Calculations on the (110) surface plane of beta-Hg (I4/mmm) (13.4 Å film) with PBEsol yield a mean nearest-neighbor separation of 3.155 Å, a film thickness measured between the outermost atomic centers of 10.88 Å and a shortest interatomic distance of 3.155 Å.
Calculations on Si substituting for N in a sheet of BN (1 in 16) with PBE (remark: doubtful) yield a CBM depth below vacuum of 4.5 eV.
With rev-vdW-DF2, we obtain for VBr3 (R-3) a largest single-site spin moment (m_max) of 1.912 Bohr magnetons.
Calculations on a substitutional silicon impurity at the magnesium site (site 1 of 4) in Mg7Li (P-6m2) (1 in 28) with PET-OMat-S (machine-learned potential) yield an energy of substitution of 0.4 eV.
Calculations on SnSiO4 (I41md) with MACE-MPA-0+D3(BJ) (machine-learned potential) (remark: doubtful: the cell and its end members may not have kept one structure) yield an excess enthalpy over a mechanical mixture of P42/mnm SnO2 and P42/mnm SiO2 of 124.2 meV atom⁻¹.
Calculations on neutral interstitial copper in GaAlN2 (P3m1) (36-atom cell) with PBE yield a largest atomic shift in the host crystal of 0.146 Å.
With PBE, we obtain for the (100) surface plane of AuNi2 (C2/m) (13.1 Å film) a surface energy per unit area of 0.9 J/m².
Calculations on a nanosheet of 2H-TaS2 (2 layers) with LDA yield a vacuum work function of 6.2 eV. Measurements on TaS2 (P63/mmc) find a work function of 5.6 eV.
Calculations on a nanosheet of HfSSe (P3m1) (4 layers) with PBE+D3(BJ) yield a cleavage energy E_cl of 0.4 J/m².
Calculations on a substitutional zirconium impurity at the lanthanum site in Y3LaSe4 (Pm-3m) (1 in 4) with PET-OMat-S (machine-learned potential) yield an energy of substitution of 1.6 eV.
Calculations on KNaSe (F-43m) with r²SCAN+D3(BJ) yield a mean atomic volume of 31 Å3/atom. In experiments on KNaSe (Pnma), the volume is 28.00 Å³/atom (diffraction).
Calculations on MoSTe (R3m) with PBE+D3(BJ) yield an E_f of -0.6 eV atom⁻¹.
With PBE, we obtain for the (001) surface of V2B3 (Cmcm) (8.9 Å film) a surface energy per unit area of 3.6 J/m².
With PET-MAD-S 1.6+D3(BJ) (machine-learned potential), we obtain for the (110) surface plane of NbP (I4_1md) (5.9 Å film) a surface energy per unit area of 2.6 J/m².
With HSE06, we obtain for the (010) surface of chalcostibite CuSbS2 (Pnma) (9.6 Å film) a calculated direct gap E_g,dir of 1.863 eV. Measurements on bulk CuSbS2 (Pnma) find a smallest direct gap of 1.45 eV (powder, diffuse reflectance).
Calculations on the (11-20) surface plane of CuPt-ordered AlGaAs2 (R3m) (10.0 Å film) with r2SCAN yield an E_vac − E_VBM of 5.4 eV.